DFT results

Within PBE+D3(BJ), Bi$_{4}$SeS$_{3}$Cl$_{4}$ (#6) is found to have a calculated energy band gap of 1.71 eV.
Ga2AlSb3 (Imm2) was studied in HSE06@PBE, where its calculated minimum vertical band gap equals 0.790 eV.
A (0001)-oriented surface of intermetallic Sn$_{3}$Bi$_{2}$ (#164) (film 7.0 angstroms in thickness) was studied in r2SCAN+SOC (remark: doubtful: the k-mesh, or the interpolation on it, may be too coarse), where its near-Fermi-level density of states (DOS, window half-width ≈ 0.2 eV) equals 0.595 states/eV per atom.
Experimentally, bulk Co2Si (Pnma) has a band gap of 0 eV (metallic, no gap). A (100)-oriented surface of Co$_{2}$Si (cobalt silicide) (#62) (film 4.8 angstroms in thickness) was studied in DFT-r2SCAN, where its calculated energy band gap equals 0.00 eV.
A (11-20)-oriented surface of SnGeSi$_{4}$ (#156) (hydrogen-terminated film, 8.1 Å thick) was studied in PET-OMat-S (machine-learned potential), where its surface energy referenced to the bulk and molecular H$_{2}$ equals 0.065 J/m^2.
Within PBE+D3(BJ), a substitutional Bi impurity in trigonal Te (#152) (on 1 of 27 sublattice sites) is found to have a unit-cell parameter a of 4.393 Å, a c-axis lattice parameter of 5.771 Å, an average distance from the dopant site to its 2 nearest neighbors of 2.987 Å and a ΔV/V (per-atom volumes) of -0.337 %.
Within DFT-PBEsol, a (11-20)-oriented surface of ordered AlP$_{0.5}$As$_{0.5}$ (#160) (film 5.9 angstroms in thickness) is found to have an average nearest-neighbor distance of 2.380 Å, a film thickness t from the outermost nuclear positions of 4.513 Å and a minimum interatomic distance of 2.322 Å.
Ta at the Mo position in ordered W$_{0.5}$Mo$_{0.5}$Te$_{2}$ (#187) (on 1 of 4 sublattice sites) was studied in vdW-DF-C09, where its calculated width of the largest electronic gap close to E$_{F}$ equals 0.673 eV and its calculated E$_{LUMO}$ − E$_{HOMO}$ equals 0.000 eV.
intermetallic Co$_{3}$Pd (#25) was studied in EAM (force field), where its G$_{Hill}$ equals 55.71 GPa, its E$_{VRH}$ equals 151.4 GPa and its ν$_{H}$ equals 0.359.
In$_{4}$Ga$_{2}$As$_{3}$P$_{3}$ (#1) was studied in DFT (LDA), where its E$_{form}$ equals -0.25 eV atom⁻¹.
Within DFT-PBEsol, a (0001)-oriented surface of intermetallic MnCo$_{2}$ (#164) (film 6.0 angstroms in thickness) (remark: doubtful) is found to have a calculated energy band gap of 0.00 eV.
Ba$_{2}$TiO$_{4}$ (barium titanium oxide) (#139) was studied in DFT-PBE, where its unit-cell parameter a equals 4.049 Å and its c-axis lattice parameter equals 13.48 Å.
A (110)-oriented surface of CaB$_{6}$ (calcium boride) (#221) (film 5.8 angstroms in thickness) was studied in DFT-r2SCAN, where its average nearest-neighbor distance equals 1.838 Å, its film thickness t from the outermost nuclear positions equals 4.628 Å and its minimum interatomic distance equals 1.634 Å.
Within PW91, Fe$_{3}$Co$_{3}$O$_{8}$ (iron cobalt oxide) (#166) is found to have a near-Fermi-level density of states (DOS, window half-width ≈ 0.4 eV) of 0.655 states/eV per atom, a spin polarization near the Fermi level of -88.97 % and a largest single-site spin moment (m$_{max}$) of 2.301 Bohr magnetons.
Within r2SCAN+D4, Ag substituting for Cd in wurtzite CdS (P63mc) (1 in 18) (remark: doubtful: the moment doesn't fit the electron count, so bands are partly filled on this k-mesh) is found to have a net spin magnetization integrated over the cell of 0.778 Bohr magnetons and a largest single-site spin moment (m$_{max}$) of 0.133 Bohr magnetons.
Within DFT-r2SCAN, Nb$_{4}$CrN$_{5}$ (niobium chromium nitride) (#139) (remark: not the ground state) is found to have a magnetic moment of 0.29 Bohr magnetons per atom.
Hf2ZrC3 (P-3m1) was studied in WC (remark: doubtful: it includes the strain energy of another functional's geometry), where its E$_{form}$ equals -1.05 eV atom⁻¹.
A (110)-oriented surface of Nb$_{2}$TaCN$_{2}$ (#107) (film 4.4 angstroms in thickness) was studied in DFT (LDA), where its near-Fermi-level density of states (DOS, window half-width ≈ 0.2 eV) equals 0.519 states/eV per atom.
A (10-10)-oriented surface of HfW$_{5}$N$_{6}$ (hafnium tungsten nitride) (#162) (film 8.6 angstroms in thickness) was studied in DFT-PBE, where its surface energy γ equals 2.27 J/m^2.
The (010) surface of Ge2Sb2Te5 (Cm) (6.1 Å film) was studied in DFT-PBE, where its ionization potential equals 4.54 eV.
ordered BaMo$_{0.5}$W$_{0.5}$O$_{4}$ (#82) was studied in PET-OMat-S (machine-learned potential), where its mean atomic volume equals 17.6 Å³/atom.
Experimentally, ZnS (P63mc) has a volume of 19.81 Å³/atom (diffraction). wurtzite ZnS (P63mc) was studied in DFT-PBEsol, where its mean atomic volume equals 19.2 Å³/atom.
A (010) film of KO3Cl (about 11 Å thick, with S for the outermost O) was studied in DFT-PBEsol, where its average nearest-neighbor distance equals 1.783 Å, its geometric thickness (center to center of the outermost atoms) equals 11.55 Å and its nearest-neighbor distance between a substituted site and the rest of the film equals 1.987 Å.
Within DFT-HSE06, In$_{4}$Ga$_{2}$P$_{3}$Sb$_{2}$As (#8) (remark: doubtful: it includes the strain energy of another functional's geometry) is found to have an alloy formation enthalpy from the Cm parent compounds In$_{4}$Ga$_{2}$P$_{3}$Sb$_{3}$ and In$_{4}$Ga$_{2}$P$_{3}$As$_{3}$ of 9.540 meV per atom.
Within PET-OMat-S+D3(BJ) (machine-learned potential), a sheet of Sb6STe8 (C2/m) (1 layer) is found to have a cleavage energy of 0.38 J/m^2.
A 2D sheet of Hf$_{2}$ZrS$_{4}$Se$_{2}$ (#12) (2-layer stack) was studied in r2SCAN+D3(BJ), where its hole effective mass m$_{h}$* harmonically averaged over directions equals 0.243 mₑ.
ordered Sn$_{0.375}$Si$_{0.625}$ (#6) was studied in MACE-MPA-0 (machine-learned potential), where its mean atomic volume equals 25.5 Å³/atom.
Within DFT-PBEsol, a (11-20) slab of ZnSiAsSb (with a thickness of about 8 Å, orientation given in the ordered crystal's own axes) is found to have an EA of 4.59 eV.
In the lab, ZrTiO4 (Pbcn) shows a formation enthalpy of -2024.1 kJ/mol (298 K). Within PW91, ZrTiO4 (C2/m) (remark: doubtful: it includes the strain energy of another functional's geometry) is found to have an E$_{form}$ of -3.33 eV atom⁻¹.
In2Al2Se5S (C2) was studied in PET-MAD-S 1.6 (machine-learned potential), where its G$_{Hill}$ equals 29.24 GPa, its E$_{VRH}$ equals 77.69 GPa, its highest Γ-point phonon frequency of the simulation cell equals 308.4 cm-1, its alloy formation enthalpy from the R32 parent compounds InAlS$_{3}$ and InAlSe$_{3}$ equals 1.656 meV per atom, its ν$_{H}$ equals 0.329 and its polycrystalline longitudinal sound velocity equals 4.672 km s⁻¹.
N substituting for C in a sheet of YCBr (25% N) was studied in DFT (LDA), where its near-Fermi-level density of states (DOS, window half-width ≈ 0.4 eV) equals 0.183 states/eV per atom.
A neutral C vacancy defect (next to 3 Al and 3 Zr) in Al$_{4}$Zr$_{2}$C$_{5}$ (aluminum zirconium carbide) (#166) (33-atom supercell, elemental reference states) was studied in PET-MAD-S 1.6 (machine-learned potential), where its E$_{form}$ equals 1.11 eV.